When a two-dimensional crystal of TaMoO<sub>4</sub> (Pm, #6) (2L) is calculated with rSCAN, the calculated band-gap energy is 0.00 eV.
Measurements on bulk Li2GeO3 (Cmc21) find an optical gap of 6.0 eV. We ran HSE06@PBE on the (100) surface of Li2GeO3 (Cmc21) (4.8 Å film) and found that its calculated band-gap energy is 5.51 eV.
We ran revPBE+D3(BJ) on the (11-20) surface of Si<sub>2</sub>CGe (R3m, #160) (7.1 Å thick) and found that its calculated band-gap energy is 0.00 eV.
When Al<sub>6</sub>P<sub>2</sub>As<sub>3</sub>Sb (Cm, #8) is calculated with B3LYP, the calculated band-gap energy is 2.19 eV.
We ran DFT-HSE06 on ZnCdGeSiO6 (Pc) and found that its calculated band-gap energy is 4.07 eV.
We ran DFT-PBE on the (010) surface of TiSiO<sub>4</sub> (Cmmm, #65) (9.5 Å thick) and found that its calculated band-gap energy is 0.58 eV.
When 4H-Ge is calculated with LAK, the calculated band-gap energy is 0.30 eV.
In the lab, BN (hexagonal, P63/mmc) shows a band gap of 6.5 eV (approximate value). When BN (Fmm2, #42) is calculated with GLLB-SC, the calculated band-gap energy is 6.02 eV.
When Ta<sub>4</sub>Mo<sub>2</sub>SiCN<sub>4</sub> (Imm2, #44) is calculated with DFT-PBE, the calculated band-gap energy is 0.00 eV.
Experimentally, bulk GaP (zincblende, F-43m) has a band gap of 2.27 eV (300 K, indirect). When the (110) surface of zincblende GaP (F-43m, #216) (11.7 Å thick) is calculated with HSE06@PBE, the calculated band-gap energy is 1.84 eV.
We ran DFT-HSE06 on the (100) surface of rutile-type MgH<sub>2</sub> (20.1 Å thick) and found that its calculated band-gap energy is 4.33 eV.
We ran optB86b-vdW on a two-dimensional crystal of Hf<sub>2</sub>ZrS<sub>6</sub> (R-3, #148) (2L) and found that its calculated band-gap energy is 1.06 eV.
When the (010) surface of LaBO3 (Pnma) (5.1 Å film) is calculated with PBE+D3, the calculated band-gap energy is 3.81 eV.
We ran HSE06@PBE on Cs<sub>2</sub>SeBr<sub>6</sub> (Fm-3m, #225) and found that its calculated band-gap energy is 2.68 eV.
We ran revPBE+D3(BJ) on a two-dimensional crystal of MgSn<sub>2</sub>O<sub>3</sub> (Cmc2<sub>1</sub>, #36) (1L) and found that its calculated band-gap energy is 1.30 eV.
We ran r2SCAN+rVV10 on MgSc<sub>7</sub> (P-6m2, #187) and found that its calculated band-gap energy is 0.00 eV.
Measurements on LaScO3 (Pnma) find a band gap of 6.0 eV (onset of optical conductivity). We ran HSE06+D3(BJ)-ATM on orthorhombic LaScO<sub>3</sub> and found that its calculated band-gap energy is 5.89 eV.
In the lab, MoSSe (P3m1) shows an optical gap of 1.68 eV (film, 1 layer, photoluminescence). When a two-dimensional crystal of 3R-MoSSe (R3m, #160) (2L) is calculated with DFT (LDA), the calculated band-gap energy is 0.89 eV.
Experiment gives WSSe (P3m1) an optical gap of 1.9 eV (film, 1 layer, 0 K, photoluminescence). When a two-dimensional crystal of 2H-WSSe (P6<sub>3</sub>mc, #186) (1L) is calculated with MS2, the calculated band-gap energy is 1.85 eV.
We ran DFT-PBEsol on GaAlAsP (Pm, #6) and found that its calculated band-gap energy is 1.12 eV.
Experiment gives LaAuAl3 (I4mm) a band gap of 0 eV (a metal, no gap). When LaAuAl3 (I4mm) is calculated with vdW-DF-cx, the calculated band-gap energy is 0.00 eV.
We ran HSEsol on a two-dimensional crystal of CaCdBr<sub>4</sub> (C2/m, #12) (1L) and found that its calculated band-gap energy is 4.54 eV.
When NiAu (R-3m, #166) is calculated with DFT-PBE, the calculated band-gap energy is 0.00 eV.
We ran DFT-PBE on the (001) surface of NbH (I4/mmm) (9.8 Å film) and found that its calculated band-gap energy is 0.00 eV.
We ran DFT-PBEsol on Sc2AlN3 (C2/m) and found that its calculated band-gap energy is 0.38 eV.
When bulk CdP2 (P43212) is measured, the band gap is 2.02 eV (single crystal, 293 K). When the (010) surface of CdP2 (Pna21) (8.2 Å film) is calculated with HSE06@PBE, the calculated band-gap energy is 1.30 eV.
When InScO<sub>3</sub> (R3c, #161) is calculated with DFT-HSE06, the calculated band-gap energy is 4.17 eV.
When TiIrBr6 (C2/c) is calculated with DFT-HSE06, the calculated band-gap energy is 2.07 eV.
When the (110) surface of zircon ThGeO<sub>4</sub> (12.8 Å thick) is calculated with DFT-r2SCAN, the calculated band-gap energy is 4.17 eV.
When a thin film exposing the (110) face of LiZnN (thickness t ≈ 10 Å) is calculated with HSE06@PBE, the calculated band-gap energy is 1.49 eV.
When Cd₃SSeTe (P3m1, trigonal) is calculated with PBE+D3(BJ) (remark: doubtful: so small a gap may close between the k-points), the calculated band-gap energy is 0.02 eV.
When Heusler TiFe<sub>2</sub>Sn (Fm-3m, #225) is calculated with DFT-PBE (remark: doubtful: so small a gap may close between the k-points), the calculated band-gap energy is 0.05 eV.